Computed values

GGA-PBE gives Hf5ZrN6 (space group P-62m) (+0.75% uniaxial strain along [0001]) an average Poisson strain of -0.138 %.
HSE06@PBE predicts that RbTlO2 (space group R-3m) has a computed electronic band gap of 2.05 eV.
PBE+U gives AgVS2O8 (space group C2/m) an average volume per atom of 14.2 Å^3/atom.
HSE predicts that WMoS4 (space group Pmma) (at 4 GPa) has a computed smallest valence-to-conduction band gap at the same k-point of 1.900 eV. As measured, WMoS4 (alloy, P63/mmc) at ambient pressure has a smallest direct gap of 1.85 eV (photoluminescence).
LDA gives BaBrI (space group P3m1) an average volume per atom of 42.2 Å^3/atom.
GGA-PBEsol predicts that Ni4Pt2Si3 (space group Amm2) (+1% uniaxial strain along [010]) has a density of states within about 0.2 eV of the Fermi energy of 0.249 states/eV per atom.
GGA-PBE gives Co2PtSi6 (space group Immm) an average volume per atom of 13.9 Å^3/atom.
HSE06@PBE predicts that a 2D sheet of Ge2Bi3SbTe8 (+1.5% biaxial strain in its plane) has a computed electronic band gap of 1.16 eV.
PET-OMAD-S (machine-learned potential) gives Mg4S2SeTe (space group Cmmm) (remark: without LO-TO splitting) an ω_max(Γ) of 355 cm-1.
r²SCAN gives double perovskite Ba2CaMoO6 an average volume per atom of 14.8 Å^3/atom. Measurements on Ba2CaMoO6 (Fm-3m) find a volume of 14.71 Å³/atom (diffraction).
PET-OMAD-S (machine-learned potential) predicts that Sc3Ge2Cl (space group P-3m1) has an incompressibility of 48 GPa.
PET-OMAD-S (machine-learned potential) predicts that K2AgSb (space group Cmcm) has a heat of formation of -0.38 eV atom⁻¹.
vdW-DF-cx gives ZrVSiGe (space group Pmm2) (+2.4% biaxial strain in the (001) plane) an average volume per atom of 16.5 Å^3/atom.
MACE-MPA-0 (machine-learned potential) predicts that RbLaGe2O6 (space group P4/mmm) has a wavenumber of the lowest-lying optical phonon at the Brillouin zone centre (negative if imaginary) of 110.7 cm-1.
r²SCAN predicts that PbGe (space group P6_3mc) (at 4.5 GPa) has an average volume per atom of 29.4 Å^3/atom.
WC gives wurtzite magnesium telluride (space group P6_3mc) a computed electronic band gap of 2.38 eV. When it is measured, the band gap is 3.49 eV (β, wurtzite, direct).
GGA-PBEsol predicts that Be2Ta3 (space group P4/mbm) has an average volume per atom of 13.8 Å^3/atom.
r²SCAN gives InGa2As3 (space group P3m1) an average volume per atom of 24.6 Å^3/atom.
PBE+D3(BJ) predicts that CsLaNF (space group R3m) (-1.5% uniaxial strain along [11-20]) has an average volume per atom of 22.5 Å^3/atom.
optB88-vdW predicts that Rb2TaNbO6 (space group P4/mmm) has a computed electronic band gap of 1.39 eV.
PBE+D3(BJ) gives HfSSe (space group P3m1) (+1% biaxial strain in the (0001) plane, other dimensions held) a computed smallest valence-to-conduction band gap at the same k-point of 1.601 eV.
GGA-PBEsol gives zinc oxide (space group R-3m) (on the lattice of NiO) a VRH shear modulus G of 95.50 GPa, an aggregate Young's modulus Y (VRH) of 259.1 GPa, a c11 of 422.1 GPa, a c12 of 234.6 GPa, a c13 of 246.8 GPa and a c33 of 408.1 GPa. In the lab, unstrained ZnO (P63mc) shows a Young's modulus of 123 GPa. In the lab, unstrained ZnO (zincite, P63mc) shows a shear modulus of 46.8 GPa (single crystal, 298 K).
r²SCAN+D3(BJ) gives InB5N5P (space group P3m1) an average volume per atom of 10.6 Å^3/atom.
GGA-PBE gives FeCSe3 (space group R-3c) a computed electronic band gap of 0.00 eV.